DFT results

ordered Rb0.4K0.6Cl (space group C2/m), (001) plane strained biaxially by +2%, remaining dimensions unchanged
functional: DFT (PBEsol)
elastic strain energy: 1.701 meV per atom
avg. in-plane stress (+ = tension): 0.882 GPa

rock-salt PbSe
functional: GW (G0W0@PBE)
calculated lowest direct band-gap energy E_dir: 0.727 eV
measured: smallest direct gap = 0.29 eV (rocksalt, 300 K)

rutile FeF2 (space group P42/mnm), +1% uniaxial strain along [001]
functional: DFT (PBE)
unit cell dimension a: 4.706 Å
unit-cell parameter c: 3.382 Å
crystal density: 4.160 g/cm³
average nearest-neighbor distance ⟨dNN⟩: 1.993 Å
shortest Fe nearest-neighbour distance: 1.993 Å
maximum distance from Fe to its first-shell neighbors: 2.154 Å
measured: unstrained FeF2 (rutile, P42/mnm): a = 4.679, c = 3.304 Å, density = 4.28 g/cm³

Be2ZnCd3O6 (space group P1)
functional: HSE06@PBE
calculated VBM–CBM gap: 2.21 eV

Si5C3Ge2 (space group Cm), +3.6% axial strain along [001] at fixed cross-section
functional: PBE+D3
density of states within about 0.2 eV of the Fermi energy: 0.219 states/eV per atom

InBAsSb (space group Pmm2), P = 3 GPa
functional: r2SCAN meta-GGA
density of states within about 0.2 eV of the Fermi energy: 0.322 states/eV per atom
average vF: 7.740 10⁵ m/s

Sn4SSe2Te (space group Pmmm)
functional: PET-OMat-S (machine-learned potential)
E_form: -0.38 eV per atom

ordered Mg0.5Zn0.5Se (space group P4/mmm)
functional: DFT (PBEsol)
energy relative to the ordered R-3m structure: -5.584 meV per atom

Ga2AlPAs2 (space group Imm2)
functional: PBE0@PBE
calculated lowest direct band-gap energy E_dir: 2.433 eV

In2PtBi2 (space group C2/c), biaxial ε∥ = +3.6%, (001) plane
functional: PET-OMat-S (machine-learned potential)
elastic strain energy: 13.49 meV per atom
avg. in-plane stress (+ = tension): 2.172 GPa

rutile GeO2 (space group P42/mnm)
functional: r2SCAN meta-GGA
calculated VBM–CBM gap: 2.51 eV
measured: band gap = 4.68 eV (rutile, 10 K, optical absorption)

TiMo2NbO8 (space group Immm)
functional: DFT (PBEsol)
average volume per atom: 11.0 Å³/atom

TaVWN3 (space group Amm2), P = 6 GPa
functional: DFT (PBEsol)
average volume per atom: 9.6 Å³/atom

ordered PdGe0.25Si0.75 (space group Pm), +1% [100] uniaxial strain
functional: DFT (PBE)
maximum distance from Ge to its first-shell neighbors: 2.853 Å
mean lateral strain ε_lat: -0.416 %

ordered Hf0.5Zr0.5O2 (space group Pc), +0.75% [001] uniaxial strain
functional: DFT (PBEsol)
unit cell dimension a: 5.106 Å
unit-cell parameter b: 5.170 Å
unit-cell parameter c: 5.310 Å
crystal density: 8.023 g/cm³
average nearest-neighbor distance ⟨dNN⟩: 2.073 Å
shortest Hf nearest-neighbour distance: 2.035 Å

InGaAlP3 (space group Cm), biaxial ε∥ = +0.75%, (100) plane
functional: DFT (PBE)
hole effective mass (harmonic mean over directions): 0.227 m_0
elastic strain energy: 1.138 meV per atom
avg. in-plane stress (+ = tension): 1.124 GPa